Simulation summary

compound; space group; system; method; volume [Å³/atom]; measured
HgNa₂S₃SeSi; Cm, monoclinic; -; r2SCAN; 23.4; -
CoHf₄Ir₂; R3̄m, rhombohedral; -; PET-OMat-S (machine-learned potential); 18.9; -
Ba₃Ca₂Nb₄O₁₅; P3m1, trigonal; -; HSE06; 13.7; -
LaO₂TeY; I4mm, tetragonal; -0.8% (001) biaxial strain; HSE06; 20.4; -
ordered CuS₀.₅Te₀.₅; I4̄2d, tetragonal; -; PBEsol; 20.2; -
Mg3STe2; P3m1; -; HSE06; 29.7; -
Cd₂SiTe₄; I4̄2m, tetragonal; -; PBEsol; 33.3; -
CaS₂; Pa3̄, cubic; -; vdW-DF-C09; 23.7; -
C₂TiV₂; Immm, orthorhombic; -; PET-MAD-S 1.6 (machine-learned potential); 11.1; -
Ge₃NiPt₂Zr₃; P3m1, trigonal; -1% (112̄0) biaxial strain; r2SCAN+SOC; 18.4; -
NaHSe; Cc; -; PBEsol; 24.3; -
C₅NbZr₄; I4/m, tetragonal; -; SevenNet-l3i5 (machine-learned potential); 12.8; -
Hf3TiTe8; C2/m; -; rev-vdW-DF2; 29.0; -
FeGaIn; Pmmm, orthorhombic; AFM, alternating (010) planes; PBEsol; 16.8; -
FeNiPtRh; Pmmm, orthorhombic; -; SevenNet-0 (machine-learned potential); 13.1; -
FeAu2In; Pmmm; +3% uniaxial strain along [100]; PBEsol; 16.7; -
Ag₃C₆CdKN₆; P312, trigonal; -; MS1; 20.9; -
GePtSiTi₂; Pmc2₁, orthorhombic; -; r2SCAN; 15.2; -
BiO₂; C2/c, monoclinic; +2% (001) biaxial strain; PET-MAD-S 1.6 (machine-learned potential); 14.5; unstrained BiO2 (C2/c): volume = 13.98 Å³/atom (diffraction)
Mg₅Y; Cmmm, orthorhombic; -; MACE-MPA-0 (machine-learned potential); 24.6; -
AgAs₂AuK₂Rb₂; Pm, monoclinic; -; HSE06; 32.0; -
NiCuAl2; Imm2; -; PBEsol; 12.7; -
InAl3B2N6; P3m1; at 10 GPa; PET-MAD-S 1.6 (machine-learned potential); 9.3; -
full-Heusler AlFe₂V; -; -; LDA; 10.9; -
TcPt3O6; Cmmm; -3% biaxial strain in the (010) plane; r2SCAN; 11.0; -
Pd₅Si; P6̄2m, hexagonal; -; PET-OMat-S (machine-learned potential); 14.8; -
LaAu5; F-43m; -; r2SCAN; 20.4; -
OZr₃; R3̄c, rhombohedral; ε_[112̄0] = +1.5%, uniaxial; LDA; 17.2; unstrained OZr3 (R-3c): volume = 17.83 Å³/atom (diffraction)
CSi₅; P2/m, monoclinic; -; r2SCAN; 16.5; -
C8H9NOS; P-1; at 1.5 GPa; rVV10; 8.9; C8H9NOS (P-1) at ambient pressure: volume = 10.35 Å³/atom (223 K, diffraction)
RhW; Pmma, orthorhombic; -; r2SCAN+SOC; 14.6; -
CdMgO₆Sn₄; Pm, monoclinic; +1% (001) biaxial strain; r2SCAN+D3(BJ); 17.5; -